First-principles data

monoclinic BaLaFeTaO6 (Cm, no. 8)
functional: r2SCAN meta-GGA
cell volume per atom: 13.3 A^3/atom

tetragonal TaCo2Ni (I-4m2, no. 119), +3% [100]/[001] shear strain
functional: r2SCAN meta-GGA
magnetization M: 0.52 Bohr magnetons per atom

orthorhombic BaSr3SeTe3 (Amm2, no. 38), +1% isotropic strain within the (010) plane
functional: GLLB-SC
remark: doubtful
me*: 0.39 m0

Ti3S3Se2Te (P3m1)
functional: GFN1-xTB (tight binding)
remark: doubtful: it relaxed to a cell whose proportions differ from the given one's by over 8%
density of states N(E) averaged over approximately EF ± 0.2 eV: 1.121 states/eV per atom

trigonal YScCu2O4 (P-3m1, no. 164)
functional: SevenNet-l3i5 (machine-learned potential)
softest optical mode frequency at q = 0 (negative if unstable): 40.33 cm⁻¹

Pd9AuSn2 (P4/mmm)
functional: HSE06 hybrid DFT
softest optical mode frequency at q = 0 (negative if unstable): 60.42 cm⁻¹

cubic Laves phase UIr2
functional: PBEsol+D3(BJ)
bulk modulus B: 279 GPa

monoclinic In2Sc3AlN6 (Pm, no. 6)
functional: r2SCAN meta-GGA
transverse elastic wave velocity in the polycrystal: 4.744 km/s
ΘD (elastic): 696.6 K

Cd5Se4Te (R3m)
functional: HSE06 hybrid DFT
computed energy gap: 0.91 eV
lab value: CdSe0.8Te0.2 (alloy, P63mc): band gap 1.56 eV (film, optical absorption)

orthorhombic CBrN (Pmmn, no. 59), +1.6% isotropic strain within the (010) plane
functional: HSE06+D3
largest N–ligand distance in the first coordination shell: 1.157 Å
perpendicular strain ε⊥ along the (010) normal: -1.645 %

monoclinic Zr2CoNiSi2 (C2/m, no. 12), uniaxial strain ε = -0.75% along [100]
functional: HSE12s
cell volume per atom: 14.5 A^3/atom

orthorhombic MgCdHgS3 (Imm2, no. 44)
functional: rMS-RPBEl
cell volume per atom: 25.4 A^3/atom

cubic InCr4NiSe8 (F-43m, no. 216)
functional: PBEsol+SOC
remark: doubtful
density of states N(E) averaged over approximately EF ± 0.4 eV: 0.414 states/eV per atom
largest local magnetic moment (spin contribution): 2.870 μB
magnitude of the largest atomic orbital magnetic moment: 0.058 μB

cubic AgBC4N4 (silver tetracyanoborate) (P-43m, no. 215)
functional: DFT-LDA
me*: 2.74 m0

tetragonal Zn3SeTe2 (I-4m2, no. 119)
functional: DFT-LDA
GH: 24.83 GPa
VRH Young's modulus: 66.09 GPa
elastic constant C11: 105.5 GPa
elastic constant C12: 36.79 GPa
elastic constant C13: 54.71 GPa

tetragonal NiCu6Zn (P4/mmm, no. 123), -0.75% isotropic strain within the (001) plane
functional: DFT (PBEsol)
computed energy gap: 0.00 eV

tetragonal BaCa2NP (P4/mmm, no. 123), at 1.5 GPa
functional: HSE06 hybrid DFT
computed energy gap: 0.48 eV

monoclinic Ge5H10N2Te2 (C2/c, no. 15), at 6 GPa
functional: rVV10
me*: 0.55 m0

tetragonal ZrNiCuSi2 (I-4m2, no. 119)
functional: RPA@r²SCAN
enthalpy of formation: -0.62 eV atom⁻¹

tetragonal Pd7Al (I4/mmm, no. 139), -1.6% isotropic strain within the (001) plane
functional: DFT (PBEsol)
density of states N(E) averaged over approximately EF ± 0.2 eV: 1.093 states/eV per atom
mean in-plane stress σ∥ (positive = tensile): -3.219 GPa

Cs2InCl5 (P4/mmm), +1% uniaxial strain along [100]
functional: HSE06 hybrid DFT
me*: 0.63 m0

tetragonal Mn2Pt3Al (P4mm, no. 99), using the Mn2Au3Al cell parameters
functional: PBEsol+DMFT
largest persistent d-electron local moment in the paramagnet: 3.978 μB
largest unscreened (instantaneous) d-shell local moment: 4.076 μB

CdHg3Se2Te2 (Cmm2)
functional: r2SCAN meta-GGA
remark: doubtful
computed energy gap: 0.00 eV

monoclinic C20H28Br2O4 (P2_1/c, no. 14)
functional: SCAN+rVV10
remark: doubtful
hole effective mass mh* harmonically averaged over directions: 4.845 m0